crystal; space group; theory; remark; result; lab value
potassium metatantalate; No. 221; GGA-PBEsol; without LO-TO splitting; ω_max(Γ) 532 cm⁻¹; highest zone-centre phonon 838 cm⁻¹ (cubic perovskite, 232 K, infrared reflectance)
PtCuAl4; I422; RPBE; doubtful: it includes the strain energy of another functional's geometry; heat of formation -0.42 eV/atom; -
GaInN2; R-3m; vdW-DF2; -; heat of formation 0.24 eV/atom; -
B20 PdGa; -; GGA-PBEsol; -; V/N 14.5 Å³ per atom; volume 14.68 Å³/atom (295 K, diffraction)
ordered Ga₀.₅Al₀.₅As; No. 115; GGA-PBEsol; -; "unit-cell parameter a 4.016 Å; unit-cell edge length c 11.32 Å; crystal density 4.485 g cm⁻³; average nearest-neighbor distance 2.456 Å"; -
ScInAl₂N₄; No. 160; RPBE; -; V/N 10.6 Å³ per atom; -
ordered In₀.₅Ga₀.₅Sb; No. 123; GGA-PBEsol; doubtful; ⟨v_F⟩ 8.763 10⁵ m/s; -
anatase TiO2; I41/amd; r²SCAN; -; "unit-cell parameter a 3.786 Å; unit-cell edge length c 9.591 Å; crystal density 3.858 g cm⁻³; average nearest-neighbor distance 1.937 Å; shortest Ti nearest-neighbor distance 1.937 Å"; a = 3.786 Å (anatase, 298 K), density 3.9 g/cm³ (anatase, theoretical density)